Simulation summary

Cs2PdI6 (Fm-3m)
functional: PET-MAD-S 1.6+D3(BJ) (machine-learned potential)
volume: 39.6 Å³/atom

CsRb5Au2Ge8 (Pmm2)
functional: SevenNet-l3i5+D3(BJ) (machine-learned potential)
volume: 32.5 Å³/atom

cubic perovskite PbZrO3, P = 4 GPa
functional: DFT (PBE)
volume: 14.3 Å³/atom
experiment: PbZrO3 (Pbam) at ambient pressure: volume 14.27 Å³/atom (100 K, diffraction)

K2SnGeCl6 (Pm), (100) plane strained biaxially by +1.5%
functional: DFT (PBEsol)
remark: doubtful
hole effective mass (harmonic mean over directions): 0.657 m0

IrRh (P4/mmm), -2.25% biaxial strain in the (001) plane
functional: DFT (PBE)
calculated band-gap energy: 0.00 eV

Fe2Co3Ni3 (P-4m2)
functional: DFT (PBEsol)
magnetic moment per atom: 1.47 μB/atom

MgZnO2 (Pmc21), +1.6% uniaxial strain along [100]
functional: DFT (PBEsol)
hole effective mass (harmonic mean over directions): 1.029 m0
strain energy per atom: 1.133 meV atom⁻¹
uniaxial tensile stress (negative in compression): 1.898 GPa

NaTaS3 (Amm2)
functional: DFT (PBEsol)
volume: 22.0 Å³/atom

Cd2SSe, sheet
functional: DFT (PBEsol)
remark: doubtful
IP: 4.91 eV

Y2ScAlN4 (R-3m), ε_biax = +1.5% in the (10-10) plane, all other strains zero
functional: HSE06 hybrid DFT
calculated band-gap energy: 1.35 eV

C15 HfNi2
functional: DFT (PBE)
volume: 13.8 Å³/atom
experiment: volume 13.72 Å³/atom (diffraction)

ZrPtS4 (P2/c), P = 1 GPa
functional: PBE+D3(BJ)
calculated min. direct gap: 0.779 eV

CsHfF3 (Pm-3m)
functional: DFT (PBEsol)
minimum optical phonon frequency ω_min at the Γ point (imaginary modes negative): 65.57 cm⁻¹

TaSiC2 (P3m1), (0001) plane strained biaxially by +2.4%
functional: PET-OMat-S (machine-learned potential)
strain energy per atom: 14.75 meV atom⁻¹
⟨σ∥⟩ (tension positive): 7.814 GPa

TaWS3Se, 2D sheet, uniaxially strained in-plane by -1%, normal to a shortest lattice vector
functional: DFT (PBE)
remark: doubtful
work function Φ: 5.62 eV

HfO2 (Pca21), +2% uniaxial strain along [100]
functional: rSCAN
remark: doubtful
effective mass of electrons: 1.62 m0